Calculated properties

With rMGGAC, we obtain for Ag1 Bi1 O1 Se1 (P4/nmm, no. 129) a hole conductivity effective mass (directional harmonic mean) of 0.490 m_0. With HSE06+D3, we obtain for CIN (R3m) (at 2 GPa) (remark: without LO-TO splitting) a highest Γ-point phonon frequency of 2311 cm-1. In experiments on CIN (R3m) at ambient pressure, the highest zone-centre phonon is 2172 cm⁻¹ (78 K, Raman).